DFT results

Co3Fe2Mn (C2/m, #12) | hybrid DFT (HSE06) (remark: doubtful: it includes the strain energy of another functional's geometry) | formation energy -0.09 eV per atom
VMo2S4 (C2/m) | PET-OMat-S (machine-learned potential) | volume 16.1 Å³ per atom; vs observed: volume = 16.03 Å³/atom (diffraction)
HfLuNO2 (Imma, #74) | mBJ | median energy of the optical transitions 8.697 eV
hexagonal SrNiO3 (P63/mmc), -3% uniaxial strain along [1-100] | DFT-PBEsol | energy relative to the unstrained cell 5.593 meV/atom | uniaxial stress, positive in tension -5.188 GPa
Mn2NiZnC (P4/mmm), spins parallel | DFT (r2SCAN) | magnetic moment 1.32 μB per atom
Nb3Si2Sn2Ti (P3m1, #156) | DFT-PBEsol | bulk modulus 132 GPa
C6F6 (P21/c, #14) | HSE06+D3(BJ) | computed band gap 4.75 eV; vs observed: C6F6 (fluorographene): optical gap = 3.1 eV (fluorinated graphene paper, approximate, optical transmission)
C2Cr3N4W3 (P3m1, #156) | HSE12s | computed band gap 0.00 eV
CaCr2O5 (P21/m, #11) | CHGNet 0.3.0 (machine-learned potential) (remark: not the ground state; doubtful: it relaxed to a cell whose proportions differ from the given one's by over 8%) | volume 13.4 Å³ per atom
Ga2TiZn (P4/mmm, #123) | SevenNet-l3i5 (machine-learned potential) | bulk modulus 101 GPa
rock-salt zinc sulfide, -1.6% (001) biaxial strain | DFT (LDA) | density of states within about 0.2 eV of the Fermi level 0.222 states/eV per atom | mean Fermi velocity 4.065 10⁵ m/s | energy relative to the unstrained cell 4.704 meV/atom | mean in-plane stress, positive in tension -3.112 GPa
AsCd3Cl3 (Pm, #6) | DD-PBE0 | computed band gap 2.29 eV